{"compound": "TlGa2AlP4", "space_group": "Pm", "method": "PET-OMat-S (machine-learned potential)", "bulk modulus B0 [GPa]": 69}
{"compound": "ZnWO4", "space_group": "C2/c, monoclinic", "method": "rVV10", "bulk modulus B0 [GPa]": 64, "measured": "ZnWO4 (wolframite, P2/c): bulk modulus 145 GPa (powder, high-pressure x-ray diffraction)"}
{"compound": "PbCuTe2", "space_group": "P4/mmm, tetragonal", "method": "MACE-MPA-0 (machine-learned potential)", "bulk modulus B0 [GPa]": 44}
{"compound": "BaSnO2Te", "space_group": "P4/mmm, tetragonal", "method": "MACE-MPA-0 (machine-learned potential)", "bulk modulus B0 [GPa]": 60}
{"compound": "Ge2Si9C", "space_group": "P3m1, trigonal", "method": "GFN1-xTB (tight binding)", "bulk modulus B0 [GPa]": 98}
{"compound": "TaWMoN3", "space_group": "P3m1, trigonal", "method": "PET-MAD-S 1.6 (machine-learned potential)", "bulk modulus B0 [GPa]": 286}
{"compound": "L12 LuAl3", "method": "PBE", "bulk modulus B0 [GPa]": 80}
{"compound": "rock-salt GeSe", "method": "PBE", "bulk modulus B0 [GPa]": 57, "measured": "GeSe (Pnma): bulk modulus 37.9 GPa"}
{"compound": "Hg2Cd2S3Se", "space_group": "P3m1, trigonal", "method": "PBE+D3", "bulk modulus B0 [GPa]": 54}
{"compound": "PbTiBr6", "space_group": "R3", "method": "PET-OMat-S+D3(BJ) (machine-learned potential)", "bulk modulus B0 [GPa]": 13}
{"compound": "HfZrC2", "space_group": "P4/mmm, tetragonal", "method": "r²SCAN", "bulk modulus B0 [GPa]": 241}
{"compound": "elpasolite Cs2NaScCl6", "method": "vdW-DF2", "bulk modulus B0 [GPa]": 25}
{"compound": "GaY2N3", "space_group": "P3m1, trigonal", "method": "PBEsol", "bulk modulus B0 [GPa]": 123}
{"compound": "Sr2MgReO6", "space_group": "Fm-3m, cubic", "method": "PBE", "bulk modulus B0 [GPa]": 131}
{"compound": "KLaHf2O6", "space_group": "P4/mmm, tetragonal", "method": "PBEsol", "bulk modulus B0 [GPa]": 179}
{"compound": "Cu2SbBr", "space_group": "P3m1, trigonal", "method": "PET-OMat-S (machine-learned potential)", "bulk modulus B0 [GPa]": 46}